r²SCAN gives Hg4Se3S (Amm2) (at 4 GPa) (remark: without LO-TO splitting) a top zone-centre optical mode of 281 1/cm.
r2SCAN+rVV10 gives MgFe2O3 (C2/m) (remark: not the ground state) a cell volume per atom of 9.6 Å3/atom.
rVV10 gives rhombohedral Ga₂Na₂S₃Se (R3m, no. 160) (in the unit cell of In₂Ga₂S₃Se) a density of states N(E) averaged over approximately EF ± 0.2 eV of 0.754 states/eV per atom.
HSE06 gives triclinic Zn₂GeSiSbP₃ (P1, no. 1) (in the unit cell of Zn₂SnSiSbP₃) a calculated bandgap of 1.36 eV.
r²SCAN predicts that cubic AlNaRb₂F₆ (Fm3̄m, no. 225) (in the unit cell of K₂NaAlF₆) has an avg. NN distance rNN of 2.061 Å and an average distance from the Rb site to its 12 nearest neighbors of 2.860 Å.
PBEsol predicts that rhombohedral Zn₃HgCd₃S₇ (R3m, no. 160) has a stiffness matrix element C13 of 46.96 GPa, a stiffness matrix element C33 of 120.8 GPa, a stiffness matrix element C44 of 18.84 GPa, a VRH Poisson's ratio of 0.351, a longitudinal acoustic velocity (polycrystalline average) of 4.331 km s⁻¹ and a transverse elastic wave velocity in the polycrystal of 2.074 km s⁻¹.
PBEsol predicts that TlSe-type GaInTe₂ (-1% (110) biaxial strain) (remark: without LO-TO splitting) has a top zone-centre optical mode of 220 1/cm.
SevenNet-l3i5 (machine-learned potential) gives HfZr3Ta2Nb2Ge4 (C2) a transverse elastic wave velocity in the polycrystal of 2.319 km s⁻¹ and a Debye temperature from elastic constants of 292.1 K.
PET-OMAD-S (machine-learned potential) predicts that rhombohedral HfMgN₂ (R3̄m, no. 166) (ε_[0001] = -1.5%, uniaxial) has a cell volume per atom of 11.0 Å3/atom.
PET-OMAD-S (machine-learned potential) predicts that monoclinic HgCdMg₃SeTe₄ (Cm, no. 8) has a transverse elastic wave velocity in the polycrystal of 1.499 km s⁻¹ and a Debye temperature from elastic constants of 157.7 K.
M11 gives orthorhombic Au₂Rb₂Se₃S (Amm2, no. 38) a calculated bandgap of 5.84 eV.
PBEsol gives trigonal CoHf₂ (P3̄m1, no. 164) a cell volume per atom of 17.3 Å3/atom.
PBEsol gives Rb2Mg2PSb (P4mm) (remark: without LO-TO splitting) a top zone-centre optical mode of 294 1/cm.
LDA predicts that rhombohedral Ni₂Co₂Ru (R3̄m, no. 166) (+1.6% (0001) biaxial strain) has a density of states N(E) averaged over approximately EF ± 0.2 eV of 1.364 states/eV per atom, an electron spin polarization in an energy window around EF of -36.63 % and a largest atomic spin magnetic moment of 1.613 μB.
rSCAN gives trigonal AlYAs₂ (P3m1, no. 156) a cell volume per atom of 28.1 Å3/atom.
rigid-ion Morse (force field) predicts that monoclinic MgSiO₃ (C2/m, no. 12) (+2.4% (001) biaxial strain) has a cell volume per atom of 10.5 Å3/atom. As measured, unstrained MgSiO3 (Pbca) has a volume of 10.41 Å³/atom (diffraction).